Computed values

anatase-type zirconium oxide (I4₁/amd, No. 141) (pressurized to 4 GPa) was studied in HSE06, where its volumetric strain equals -2.017 %.
Within SevenNet-l3i5 (machine-learned potential), WCr2 (Fd-3m) (remark: without LO-TO splitting) is found to have an ω_max(Γ) of 275 cm-1.
Within MGGAC, CuSnZr (P6₃mc, No. 186) (+0.5% equibiaxial strain in (0001)) is found to have a D(E) averaged from about 0.2 eV below to about 0.2 eV above EF of 0.347 states/eV per atom.
Within rev-vdW-DF2, GeGaAsTe (P3m1) is found to have a volume of 26.6 Å^3/atom.
FrScTe₂ (P6₃/mmc, No. 194) was studied in DD-PBE0, where its calculated energy band gap equals 1.66 eV.
Within evGW0@r2SCAN, cotunnite hafnium dioxide is found to have a calculated energy band gap of 4.98 eV. Experiment gives HfO2 (P21/c) a band gap of 5.9 eV.
Within r²SCAN, SnCuGe (F-43m) is found to have a bulk modulus B0 of 83 GPa.
Within SevenNet-l3i5+D3(BJ) (machine-learned potential), half-Heusler ScPdSb (F-43m) is found to have an enthalpy of formation of -1.07 eV/atom.
Within PET-MAD-S 1.6 (machine-learned potential), Ti3Mo2Pd (P4/mmm) is found to have a bulk modulus B0 of 155 GPa.
Within GGA-PBEsol, CdLi₂Se₃SnTe (Cm, No. 8) is found to have an enthalpy of formation of -0.69 eV/atom.
BeHg4Se5 (I-4) (-1% biaxial strain in the (001) plane) was studied in HSE06, where its calculated energy band gap equals 0.58 eV.
AsB₅N₃P (Imm2, No. 44) (pressurized to 4 GPa) was studied in GGA-PBEsol, where its volume equals 8.1 Å^3/atom.
Within r2SCANh, AgZn2InO4 (I-42m) (-1% uniaxial strain along [110]) is found to have a volume of 13.6 Å^3/atom.
Within HISS, Ag₂S (silver(I) sulfide) (P2₁2₁2₁, No. 19) is found to have a volume of 18.5 Å^3/atom. When Ag2S (P21/c) is measured, the volume is 18.90 Å³/atom (diffraction).
Within HSE06, Al₃GaN₈Sc₄ (R3m, No. 160) is found to have an electron band mass of 0.42 m_0.
Within SevenNet-0 (machine-learned potential), PtZnSi (P4/nmm) (remark: doubtful: it relaxed to a cell whose proportions differ from the given one's by over 8%) is found to have a lowest q = 0 optical phonon frequency ν_opt (minus sign if imaginary) of 41.70 cm-1.